{"formula": "NaCeMo2O8 (sodium cerium molybdenum oxide)", "sg": "I-4", "xc": "r²SCAN+U", "formation energy per atom [eV per atom]": -2.52}
{"formula": "Mg-Pd-Ga compound Mg2Pd2Ga", "sg": "C2/c", "xc": "r2SCAN", "spin polarization P of the electric current (P < 0 for minority spin) [%]": 0.00, "minimum plasma frequency over all directions [eV]": 3.73, "ħω_p (largest principal component) [eV]": 6.27, "electron mean free path–resistivity product λρ_0 [10⁻¹⁶ Ω m²]": 17.1, "product of bulk resistivity and mean free path along the most favourable axis [10⁻¹⁶ Ω m²]": 10.7, "(ρλ)_max (worst axis) [10⁻¹⁶ Ω m²]": 25.0}
{"formula": "SrCu3Sn4O12", "sg": "Im-3", "case": "temperature: 300, grain: 20, mass of: Sr, mass: 40.1", "xc": "Boltzmann equation in r²SCAN+U, with Sr's mass set to 40.1", "r2SCAN+U BTE mode-averaged phonon linewidth normalized by frequency at 300 K with mass substitution on one element [%]": 1.02, "4ph share of the total scattering rate of heat-carrying phonons at 300 K (r2SCAN+U phonon BTE, mass substitution on one element) [%]": 4.0}
{"formula": "Mn3WO6", "sg": "R-3", "case": "gap: HSE06, wavelength: 589, thickness: 500", "xc": "r²SCAN with independent particles and HSE06's gap, where absorption reaches 1 per μm", "absorption onset (α = 1 μm⁻¹) [eV]": 2.82}
{"formula": "Ba2SiSe4", "sg": "P21/m", "xc": "G0W0 with spin-orbit coupling", "theoretical electronic band gap [eV]": 3.96}
{"formula": "In5SnSb3Te", "sg": "P1", "case": "(2-10)-oriented surface", "xc": "r2SCAN", "surface energy per unit area [J/m²]": 0.44}
{"formula": "Co4SnSb12 (cobalt tin antimonide)", "sg": "Im-3", "xc": "G0W0@r²SCAN", "excited-electron lifetime at 2 eV from one-shot GW [fs]": 9.4, "G₀W₀ IMFP for 2 eV electrons [nm]": 5.8, "G₀W₀ IMFP for 5 eV electrons [nm]": 1.1, "G0W0 hole lifetime at 2 eV [fs]": 10.2, "inelastic mean free path (IMFP) of 2 eV holes from G₀W₀ [nm]": 1.8}
{"formula": "Ca3Te2S", "sg": "C2/c", "xc": "r²SCAN+rVV10", "mass density [g/cm^3]": 3.90, "E_compound − E_competing phases [meV/atom]": 57, "atomisation energy per atom [eV per atom]": 4.51}
{"formula": "AgAlO2", "sg": "P63/mmc", "xc": "PBEsol, with the gap widened to HSE06's", "electronic part of the relative permittivity after widening the bandgap to that of HSE06": 5.1, "ε_static (Eg widened to the HSE06 value)": 9.7}
{"formula": "olivine MnFeSiO4", "xc": "r²SCAN+U", "total magnetic moment per atom [μB per atom]": 0.00}
{"formula": "tetragonal PbTiO3", "sg": "P4mm", "xc": "MPB, on r²SCAN with the gap of HSE06", "minimum wavelength for anomalous GVD in a waveguide [nm]": 595}
{"formula": "YAgF4 (yttrium silver fluoride)", "sg": "P4/mmm", "xc": "PBE0", "formation energy per atom [eV per atom]": -3.25}
{"formula": "MgZnTeS", "sg": "R3m", "xc": "an optimally tuned hybrid (PBE-based, with a spin-orbit correction)", "theoretical lowest direct band gap minus fundamental band gap from the optimally tuned hybrid [eV]": 0.00}
{"formula": "In5As3Se3", "sg": "Pmm2", "xc": "HSE06, with r²SCAN's spin-orbit correction", "theoretical band gap energy Eg of the photodiode material [eV]": 0.87}
{"formula": "Sc-Os-Zn compound Sc2OsZn", "sg": "Fm-3m", "xc": "r2SCAN", "volume per atom [Å3/atom]": 17.2}
{"formula": "Hf2Pd2Au", "sg": "I4/mmm", "xc": "r2SCAN", "bulk modulus K [GPa]": 168}
{"formula": "Hf2AlC MAX phase", "sg": "P63/mmc", "xc": "r2SCAN", "volume per atom [Å3/atom]": 16.5}
{"formula": "ilmenite NaBiO3", "xc": "r²SCAN+U", "volume per atom [Å3/atom]": 14.3, "experimental value": "volume = 14.31 Å³/atom (diffraction)"}
{"formula": "YPt3Ge (yttrium platinum germanide)", "sg": "P4mm", "xc": "r2SCAN", "volume per atom [Å3/atom]": 18.6}
{"formula": "TaW7", "sg": "P4/mmm", "xc": "r2SCAN", "bulk modulus K [GPa]": 305}
{"formula": "double perovskite La2MgPtO6", "xc": "HSE06", "formation energy per atom [eV per atom]": -2.59}
{"formula": "monoclinic ZrO2", "xc": "HSE06", "κL along the highest-κL direction (BTE, HSE06, 300 K) [W/(m·K)]": 11.21, "HSE06 gain in phonon thermal conductivity at 300 K on removing isotope scattering [%]": 1.0}
{"formula": "CdAl4Sb4S", "sg": "I-4", "case": "temperature: 300", "xc": "r²SCAN+rVV10", "lattice thermal conductivity κL in the c direction at 300 K from the phonon BTE with the r2SCAN functional [W/(m·K)]": 5.77}
{"formula": "NdMoO4 (neodymium molybdenum oxide)", "sg": "C2/c", "xc": "HSE06", "volume per atom [Å3/atom]": 13.1}